When MnGeO3 (R-3) is measured, the ordered moment is 4.6 μB (for Mn, 4.2 K, time-of-flight neutron powder diffraction). According to r2SCAN+U+rVV10, ilmenite-type manganese metagermanate (R-3, no. 148) has a largest atomic moment of 4.15 μB, a magnetisation of 0.00 T and a lead of parallel spins over the best other order of -43 meV per magnetic atom.
At the r2SCAN+U level, 12R-Cs2NaFeF6 (remark: the magnetic order is undecided) shows a largest atomic moment of 4.11 μB, a magnetisation of 0.00 T and a lead of parallel spins over the best other order of 0.0 meV per magnetic atom.
At the OFR2 level, V3Zn (Pm-3n, no. 223) shows a largest atomic moment of 0.84 μB, a magnetisation of 0.00 T and a size of the spin polarisation at Fermi level of 0.00 %.
At the r2SCAN+U level, Zn2CoTeO6 (C2/c, no. 15) (remark: the magnetic order is undecided) shows a largest atomic moment of 2.60 μB, a magnetisation of 0.00 T and a lead of parallel spins over the best other order of 0.0 meV per magnetic atom.